Computed values

Crystal; Space group; Case; Functional; Remark; Result; experiment
SrGeBr; R-3m; -; DFT-PBEsol; doubtful: it relaxed to a cell whose proportions differ from the given one's by over 8%; lowest optical-branch frequency at the BZ center (negative for an imaginary mode) 45.10 cm⁻¹; -
LaScSe2; R3m; at the lattice parameters of YScSe2; optB86b-vdW; -; "electronic density of states near the Fermi level (within about 0.2 eV) 0.393 states/eV per atom; average Fermi velocity 3.489 10⁵ m/s"; -
Ba3As2O8; R-3m; -; DFT-r2SCAN; -; "lowest optical-branch frequency at the BZ center (negative for an imaginary mode) 49.69 cm⁻¹; orientationally averaged electronic relative permittivity εr,∞ 3.288; orientationally averaged refractive index in the long-wavelength limit 1.813; optical birefringence (extraordinary minus ordinary) 0.017"; -
BaSr2CaSe4; P2/m; -; PET-OMAD-S+D3(BJ) (machine-learned potential); -; bulk modulus 49 GPa; -
NaLa2InTe4; P2/m; -; DFT-HSE06; -; formation energy -1.42 eV/atom; -
Ti2Ag; I4/mmm; -; PET-OMat-S (machine-learned potential); -; formation energy -0.08 eV/atom; formation enthalpy -6.901 kJ/mol, or -0.02384 eV/atom (powder, direct synthesis calorimetry)
Pd9Cd2In; P-3m1; -; PET-MAD-S 1.6 (machine-learned potential); -; formation energy -0.36 eV/atom; -
Ga2AlBP4; R3m; -2.25% isotropic strain within the (11-20) plane; DFT-PBEsol; -; atomic volume 17.5 Å^3/atom; -
LaNiGa3; I4mm; -; AM05; doubtful: it includes the strain energy of another functional's geometry; formation energy -0.65 eV/atom; -
TaNb4N5; P-6m2; -; DFT-HSE06; -; formation energy -1.29 eV/atom; -
cubic zinc(II) sulfide; -; +4.5% shear deformation between [110] and [001]; BLYP+D3(BJ); without LO-TO splitting; ω_max(Γ) 281 cm⁻¹; unstrained ZnS (F-43m): highest zone-centre phonon 276.9 cm⁻¹ (inelastic neutron scattering at room temperature)
Hg5S3Se2; R3m; -; Stillinger-Weber (force field); without LO-TO splitting; ω_max(Γ) 343 cm⁻¹; -